{"formula": "8H-CSi", "xc": "HSE06", "calculated band gap [eV]": 2.7, "experiment": "band gap 2.8 eV (8-layer polytype, optical)"}
{"formula": "Sr5GeAs2", "sg": "C2/c", "xc": "r2SCAN", "net magnetic moment [μB/atom]": 0.0}
{"formula": "O5W2", "sg": "Pmma, orthorhombic", "xc": "r2SCAN+U", "bulk modulus [GPa]": 212}
{"formula": "PtSc", "sg": "R-3m, rhombohedral", "xc": "r2SCAN", "shear modulus [GPa]": 32, "Young's modulus [GPa]": 89}